Benchmark for Cs3GaF6 (Fm-3m)

Volume. Calculations give 20.74 Å³/atom with r2SCAN, 20.22 Å³/atom with r2SCAN+rVV10 and 21.88 Å³/atom with PBE. In the lab it is 21.08 Å³/atom (diffraction).